- B2 LiHg (110), 9.2 Å film: r²SCAN calculated energy gap 0.0 eV
- HfO$_{2}$ [#137], $\mathrm{F_{O}}$, under +0.5% of biaxial strain in the (001) plane, 25% F: PBEsol calculated largest energy gap near the Fermi level 3.371 eV, calculated E$_{LUMO}$ − E$_{HOMO}$ 0.000 eV [expt.: undoped HfO2 (phase not stated): band gap = 5.8 eV (approximate)]
- MnP-type NiSi [Pnma], (100) surface, 10.2 Å film: PBE (remark: doubtful: it includes the strain energy of another functional's geometry) surface energy σ 2.2 J/m²
- CaH4CdO4 [P2/m]: PBE+D3(BJ) static dielectric constant κ 9
- RuNiGe2 [P21], (100) surface, 9.4 Å film: PBEsol ⟨d$_{NN}$⟩ 2.411 Å, separation of the film's two opposite outermost atomic planes 7.981 Å, shortest nearest-neighbor distance 2.362 Å
- IrCu5 [C2/m], (100) surface, 6.3 Å film: r²SCAN density of states within about 0.2 eV of the Fermi energy 0.597 states/eV per atom
- chalcopyrite CuAlS2 [I-42d]: r²SCAN volume per atom 18 Å³/atom [expt.: volume = 18.57 Å³/atom (diffraction)]
- MgHf$_{2}$O$_{5}$ (001) [#63], 5.2 Å film: LDA calculated min. direct gap 3.781 eV
- ZrTaSnS$_{6}$ [#8], freestanding sheet, 1 layer: PBE+D3(BJ) E$_{form}$ -1.0 eV/atom
- VFeBi [#216]: PBEsol K$_{0}$ 156 GPa
- LiC12 [P6/mmm], sheet, 1 layer: r²SCAN (remark: doubtful: it includes the strain energy of another functional's geometry) E$_{form}$ -0.1 eV/atom
- CoNi$_{3}$GeSi$_{3}$ [#44]: PBEsol density of states within about 0.4 eV of the Fermi energy 0.261 states/eV per atom
- Ge$_{2}$BiSbTe$_{5}$ [#8], $\mathrm{Vac_{Bi}}^{×}$, 36-atom cell: PBEsol calculated E$_{LUMO}$ − E$_{HOMO}$ 0.000 eV
- ThPd$_{2}$Si$_{2}$, slab model of the (100) surface, about 10 Å thick, with Fe for the outermost Pd: PBEsol ⟨d$_{NN}$⟩ 2.442 Å, thickness between the outermost atoms 8.739 Å, distance from a substituent to the closest unsubstituted atom of the slab 2.211 Å
- LaCu$_{2}$InO$_{4}$ (010) [#12], 7.3 Å film: LDA ionization energy 4.7 eV
- chalcopyrite CuInSe$_{2}$ (110), 8.2 Å film: PBE+D3(BJ) ionization energy 5.0 eV [expt.: CuInSe2 (I-42d): ionisation energy = 5.65 eV (single crystal, (011) face, photoelectron spectroscopy)]
- TiCo$_{6}$Ge$_{6}$ (10-11) [#191], 7.6 Å film: r²SCAN density of states within about 0.2 eV of the Fermi energy 0.711 states/eV per atom
- Sb2Se3 [Pnma], sheet, 1 layer: LDA electron affinity χ 4.6 eV [expt.: Sb2Se3 (Pnma): electron affinity = 4.15 eV]
- CaZn2Sb2 [P-3m1]: PBEsol unit-cell edge length a 4.418 Å, c 7.341 Å, mass density 5.545 g/cm^3, ⟨d$_{NN}$⟩ 2.775 Å, shortest nearest-neighbor distance 2.676 Å [expt.: a = 4.441, c = 7.464 Å (diffraction)]
- CuGaI$_{4}$ [#82]: PBEsol unit-cell edge length a 6.125 Å, c 11.32 Å [expt.: a = 6.123, c = 11.497 Å (diffraction)]
- B19′ NiTi, $\mathrm{Ag_{Ni}}$, under -1.5% of biaxial strain in the (010) plane, 12.5% Ag: PBEsol density of states within about 0.4 eV of the Fermi energy 1.036 states/eV per atom
- ScZnInO$_{4}$ [#160], $\mathrm{O_{i}}^{×}$, under +3% of biaxial strain in the (0001) plane, 28-atom cell, from the pure elements: SevenNet-l3i5 (machine-learned potential) E$_{f}$ 1.1 eV
- Li$_{4}$NI [#166], $\mathrm{Vac_{I}}^{×}$, 24-atom cell: PBE calculated E$_{LUMO}$ − E$_{HOMO}$ 0.000 eV
- MoSe$_{2}$ [#11], freestanding sheet, 1 layer: rev-vdW-DF2 (remark: doubtful: the k-mesh, or the interpolation on it, may be too coarse) E$_{vac}$ − E$_{F}$ 5.3 eV [expt.: MoSe2 (phase not stated): work function = 4.3 eV (exfoliated monolayer on graphene/SiC, in ambient air, n-type, Kelvin probe microscopy)]
- HfTiSe4, Zr substituting for Hf in a sheet, 1 in 6: HSE06 calculated largest energy gap near the Fermi level 0.660 eV, calculated E$_{LUMO}$ − E$_{HOMO}$ 0.660 eV
- monoclinic NbTe$_{2}$ [#12], $\mathrm{Vac_{Nb}}^{×}$ (site 1 of 2), 27-atom cell, Nb-rich: PBEsol E$_{f}$ 3.1 eV
- GeSi$_{2}$N$_{4}$ [#11], $\mathrm{Se_{N}}$ (site 3 of 4), 1 in 16: PBEsol energy of substitution 4.8 eV
- AgO$_{4}$I [#121], $\mathrm{S_{I}}$, 1 in 4: LDA (remark: doubtful) total magnetic moment per cell 0.000 μB, highest spin magnetic moment among all atomic sites 0.000 μB
- Hf$_{3}$ZrCN$_{3}$ [#107], $\mathrm{Vac_{N}}^{×}$ (next to 4 Hf and 2 Zr), 32-atom cell: PBE average nearest-neighbor outward relaxation at the defect site 0.059 Å, largest host-atom relaxation distance 0.077 Å
- MgZrO$_{3}$ (11-20) [#161], 8.0 Å film: PBEsol (remark: doubtful: it includes the strain energy of another functional's geometry) surface energy σ 1.7 J/m²
- cubic BSb: PBEsol unit-cell edge length a 5.234 Å, mass density 6.142 g/cm^3, ⟨d$_{NN}$⟩ 2.266 Å, average distance from Sb to its 4 nearest neighbors 2.266 Å
- Ti2VN3 [I4/mmm], (110) surface, 8.3 Å film: PBEsol density of states within about 0.2 eV of the Fermi energy 0.595 states/eV per atom